Task: estimate the r²SCAN+D3(BJ) result for C9H8BrNO in P-1 (at 2 GPa).
Answer: volume 9 Å³/atom
Experimentally, C9H8BrNO (P-1) at ambient pressure has a volume of 10.67 Å³/atom (298 K, diffraction).

Q: What does rev-vdW-DF2 give for C2ClNO in P-1 (at 0.5 GPa)?
A: The volume is 16 Å³/atom.

Q: What does rev-vdW-DF2 give for cinnabar (HgS) in P3221?
A: The volume is 25 Å³/atom.
When it is measured, the volume is 23.55 Å³/atom (diffraction).

Q: What does GGA-PBEsol give for InB3P3As in Cm (+0.5% biaxial strain in the (001) plane)?
A: The volume is 15 Å³/atom.

Q: What does r²SCAN give for the barium strontium titanium oxide BaSr2Ti3O9 in P4/mmm (+0.5% biaxial strain in the (100) plane)?
A: The volume is 12 Å³/atom.

Task: estimate the MACE-MPA-0 (machine-learned potential) result for Sr4In5La intermetallic in P4/mmm.
Answer: volume 33 Å³/atom

Q: What does r²SCAN give for Ni2AuCuIn2 intermetallic in P-6m2?
A: The volume is 16 Å³/atom.

Task: estimate the LDA result for SiF4 in C2/c.
Answer: volume 12 Å³/atom
In the lab, SiF4 (I-43m) shows a volume of 15.83 Å³/atom (diffraction).

Q: What does MS-PBEl give for Mg3NbAu4 intermetallic in P4/mmm (+1% biaxial strain in the (001) plane)?
A: The volume is 17 Å³/atom.

Q: What does r²SCAN give for TaVCo2 intermetallic in P21/m?
A: The volume is 13 Å³/atom.

Q: What does r²SCAN give for Ba3Cu6SiGe2 in C2/m (+2.25% biaxial strain in the (001) plane)?
A: The volume is 23 Å³/atom.

Task: estimate the MACE-MPA-0+D3(BJ) (machine-learned potential) result for Sc2STe2 in Cm.
Answer: volume 25 Å³/atom

Q: What does GAM give for Zr2IrNi in Amm2 (remark: doubtful: it relaxed to a cell whose proportions differ from the given one's by over 8%)?
A: The volume is 18 Å³/atom.

Q: What does GGA-PBEsol give for La2PtBi2 intermetallic in P63/mmc?
A: The volume is 30 Å³/atom.

Q: What does LDA give for rock-salt YSe (at 3 GPa)?
A: The volume is 22 Å³/atom.
Experimentally, YSe (Fm-3m) at ambient pressure has a volume of 23.76 Å³/atom (diffraction).

Task: estimate the CHGNet 0.3.0+D3(BJ) (machine-learned potential) result for Bi2OS2 in P4/nmm (at 8 GPa).
Answer: volume 19 Å³/atom

Task: estimate the rev-vdW-DF2 result for Y6SiC2I6 in C2/m.
Answer: volume 28 Å³/atom

Q: What does MACE-MPA-0 (machine-learned potential) give for CaLaGa4 intermetallic in F-43m?
A: The volume is 21 Å³/atom.

Task: estimate the HSE06 result for rhombohedral CdSnO3.
Answer: volume 13 Å³/atom

Task: estimate the rev-vdW-DF2 result for β-SnSe.
Answer: volume 27 Å³/atom
When SnSe (Fm-3m) is measured, the volume is 27.27 Å³/atom (diffraction).

Task: estimate the r²SCAN result for Cu2ZnGeS4 in Ama2 (-1.5% biaxial strain in the (100) plane).
Answer: volume 19 Å³/atom

Task: estimate the GGA-PBEsol result for the niobium platinum silicide NbPtSi in Imma.
Answer: volume 15 Å³/atom
In the lab, NbPtSi (Pnma) shows a volume of 15.00 Å³/atom (diffraction).

Task: estimate the MS-B86bl result for the strontium ruthenium iron phosphide SrRuFeP2 in I-4m2.
Answer: volume 18 Å³/atom

Task: estimate the GGA-PBEsol result for Hf4CN in I-4m2.
Answer: volume 16 Å³/atom

Task: estimate the r²SCAN result for HfMoNb in I4mm.
Answer: volume 18 Å³/atom

Task: estimate the PET-OMat-S (machine-learned potential) result for CaTaNbIr3 intermetallic in I4/mmm.
Answer: volume 18 Å³/atom

Q: What does r²SCAN give for CrNiF6 in R-3 (-2% biaxial strain in the (0001) plane)?
A: The volume is 11 Å³/atom.

Task: estimate the PET-OMat-S (machine-learned potential) result for ordered NiS0.5Se0.5 in Cmmm.
Answer: volume 17 Å³/atom

Q: What does GGA-PBEsol give for CuGaTeS in Cc (+2% biaxial strain in the (001) plane)?
A: The volume is 23 Å³/atom.

Task: estimate the SevenNet-0 (machine-learned potential) result for orthorhombic WO3 in Pbcn (-2% biaxial strain in the (001) plane).
Answer: volume 14 Å³/atom
Experimentally, unstrained WO3 (P21/c) has a volume of 13.24 Å³/atom (diffraction).

Task: estimate the r²SCAN result for W2MoCo2Ni7 in C2/m (-1.5% biaxial strain in the (010) plane).
Answer: volume 11 Å³/atom

Task: estimate the r²SCAN+D4 result for CClN in Imm2.
Answer: volume 22 Å³/atom
As measured, CClN (Pmmn) has a volume of 21.63 Å³/atom (diffraction).